AgC4N3 (Ima2), (010) surface by r2SCAN+rVV10 -> ionization energy 6.19 eV
Sb2TeSe2 (R3m) by rev-vdW-DF2 -> volume 29.0 A^3/atom; vs experimental value: volume = 28.79 Å³/atom (diffraction)
WMo3As8Te8 (P3m1), (10-13) surface by r2SCAN+rVV10 (remark: may be polar) -> surface energy σ 0.62 J m⁻²
A15 Mo$_3$Ge (Pm-3n) by DFT (PBEsol) -> volume 14.8 A^3/atom
ScZr$_2$B$_4$C (R-3m) by DFT (r2SCAN) -> magnetic moment 0.00 μB/atom
beta-Mg$_2$Si by DFT (r2SCAN) -> volume 21.1 A^3/atom; vs experimental value: volume = 21.34 Å³/atom (diffraction)
Be2SeS (P-4m2), temperature: 300, mass of: Be, mass: 3.0 by Boltzmann equation in r2SCAN+rVV10, with Be's mass set to 3 -> wave-like tunneling fraction of the lattice thermal conductivity at 300 K from the Boltzmann transport equation in r2SCAN with the mass of one element altered 0.06 %, four-phonon scattering fraction for heat-carrying modes at 300 K from the Boltzmann transport equation with r2SCAN and an altered atomic mass for one element 2.8 %, phonon mean free path at 50% cumulative lattice thermal conductivity at 300 K (BTE, r2SCAN, one element's mass changed) 454.8 nm, κ$_L$ along a at 300 K (BTE, r2SCAN, one element's mass modified) 129.83 W/m-K, b-axis lattice thermal conductivity at 300 K (BTE, r2SCAN) with the atomic mass of one element changed 129.83 W/m-K, κ$_{ph}$ ∥ c (300 K, phonon BTE, DFT-r2SCAN, modified mass for one element) 90.29 W/m-K
La$_5$Ir$_3$ (I-4) by DFT (r2SCAN) -> smallest principal value of the plasma frequency tensor 0.80 eV, maximum plasma frequency over all directions 0.97 eV, ω$_p$,a 0.97 eV, intraband plasma frequency for b-axis polarisation 0.97 eV, intraband plasma frequency for c-axis polarisation 0.80 eV, Fermi speed 1.20 10⁵ m/s
V$_3$CoBe$_3$B$_2$ (P-62m) by DFT (r2SCAN) -> rigidity modulus 146 GPa, Young's modulus E 360 GPa
Mn$_4$FeGe$_3$(11-22) slab (P-31m) by DFT (r2SCAN) -> work function Φ 4.32 eV
Rb4O (I4/mmm), (213) surface by r2SCAN+rVV10 -> work function Φ 1.93 eV
KBa$_6$Ag$_3$Te$_{14}$ (P6$_3$/mcm) by r2SCAN+rVV10 -> magnetic moment 0.00 μB/atom